Simulation summary

PBEsol+U+SOC predicts that ordered Mg0.4Zn0.2Cd0.4O [Imm2] has a calculated minimum direct band gap of 0.921 eV. PET-OMat-S (machine-learned potential) gives Li2YScS4 [P2/m] a Hill-averaged shear modulus GH of 30.78 GPa, a Young's modulus (Voigt–Reuss–Hill average) of 76.79 GPa, an ω_max(Γ) of the simulation cell of 329.2 cm⁻¹, a Poisson's ratio from the Hill-averaged bulk and shear moduli of 0.247, a polycrystalline longitudinal sound velocity of 5.548 km s⁻¹ and a S-wave velocity of the polycrystalline material of 3.214 km s⁻¹. PBEsol gives CoCN2 (cobalt cyanamide) [P6_3/mmc] a mean density of states in a window of roughly ±0.4 eV centred on EF of 0.433 states/eV per atom and an ω_max(Γ) of the simulation cell of 1935 cm⁻¹. PBEsol predicts that MgCd3Hg2Te6 [P3m1] (+3.6% axial strain in the [1-100] direction) (remark: doubtful: differences from other cells or methods may come from unequal k-meshes, smearings or other settings; without LO-TO splitting) has a maximum zone-center phonon frequency (no LO-TO splitting) of 254 cm⁻¹. As measured, unstrained ZnO (P63mc) has a refractive index of 2.008 (298 K). As measured, unstrained ZnO (wurtzite, P63mc) has an electronic permittivity of 3.75. As measured, unstrained ZnO (zincite, P63mc) has a size of the birefringence of 0.016 (at 589 nm, uniaxial positive). r2SCAN gives rock-salt ZnO [Fm-3m] (-0.5% uniaxial strain along [111]) a lowest zone-centre optic mode frequency (negative when imaginary) of 241.7 cm⁻¹, a direction-averaged optical dielectric constant of 4.761, a static refractive index n(0) averaged over directions of 2.182 and an extraordinary minus ordinary refractive index of -0.005. AM05 predicts that CuAl [P4_2/mmc] (lattice parameters set to AgAl values) has a mean density of states in a window of roughly ±0.2 eV centred on EF of 0.316 states/eV per atom. PET-OMat-S (machine-learned potential) predicts that LiInTe2 (lithium indium ditelluride) [P3m1] (remark: without LO-TO splitting) has a maximum zone-center phonon frequency (no LO-TO splitting) of 296 cm⁻¹. HSE06 predicts that Na3InI2Cl4 [P-1] (+2% equibiaxial strain in (001)) has an out-of-plane strain normal to (001) of -1.511 %. SevenNet-0 (machine-learned potential) predicts that ordered PbZr0.5Hf0.5O3 [R3m] has an elastic stiffness coefficient c44 of 38.38 GPa, a Poisson's ratio from the Hill-averaged bulk and shear moduli of 0.315, a polycrystalline longitudinal sound velocity of 4.675 km s⁻¹, a S-wave velocity of the polycrystalline material of 2.431 km s⁻¹ and an elastic Debye temperature θD of 328.7 K. PBEsol gives Cs4AuCuAs2 [C2/m] (+1.5% uniaxial strain along [100], other dimensions held) (remark: doubtful) a direction-averaged optical dielectric constant of 7.479 and a static refractive index n(0) averaged over directions of 2.735. Experimentally, unstrained PtTe2 (P-3m1) has a volume of 24.43 Å³/atom (diffraction). optB86b-vdW gives PtTe2 (platinum ditelluride) [P-3m1] (+0.5% axial strain in the [11-20] direction) an atomic volume of 25 Å³ per atom. r2SCAN gives ordered ZnSnAs1.5Sb0.5 [C2] (-1.6% equibiaxial strain in (001)) an a-axis lattice constant of 13.17 Å, a lattice parameter b of 5.880 Å, a cell parameter along the c axis of 6.046 Å, a crystal density of 5.651 g/cm³, a mean nearest-neighbour distance of 2.510 Å and a shortest center-to-vertex distance in the Zn coordination polyhedron of 2.453 Å. MS-B86bl predicts that La3FeBi [R3m] has an atomic volume of 29 Å³ per atom. PBEsol+D3 gives BiSbAs2 [R3m] (+1% axial strain in the [1-100] direction) an atomic volume of 26 Å³ per atom. PBEsol predicts that CuAu2Zn [I-4m2] has an E_form of -0.1 eV atom⁻¹. r2SCAN predicts that ordered K0.5Na0.5ICl2 [P-1] has a mean separation ⟨d⟩ between sodium and its 6 closest neighbors of 2.872 Å. MACE-MPA-0 (machine-learned potential) gives ordered Sr2Zn0.5Cd0.5Bi2 [Cm] an atomic volume of 35 Å³ per atom. When TiNI (Pmmn) is measured, the volume is 20.68 Å³/atom (diffraction). rVV10 gives TiNI (titanium nitride iodide) [P4/nmm] an atomic volume of 20 Å³ per atom. LDA predicts that ordered PbSi1.5Ge2.5 [R3m] has a calculated electronic band gap of 0.0 eV. HSE06+D3 gives InCl2I [C2/m] (remark: without LO-TO splitting) a maximum zone-center phonon frequency (no LO-TO splitting) of 365 cm⁻¹. MS0 predicts that ordered PtGe0.5Si0.5 [Pmn2_1] has an atomic volume of 15 Å³ per atom. LDA gives Pd2In3 [P-3m1] (+1.2% axial strain in the [0001] direction) a calculated electronic band gap of 0.0 eV. PET-OMat-S (machine-learned potential) gives CN [Pnnm] (-4.5% equibiaxial strain in (010), other strain components zero) a lowest zone-centre optic mode frequency (negative when imaginary) of 351.3 cm⁻¹. r2SCAN gives ZnIn4Sb4S [R3m] a lowest zone-centre optic mode frequency (negative when imaginary) of -26.29 cm⁻¹.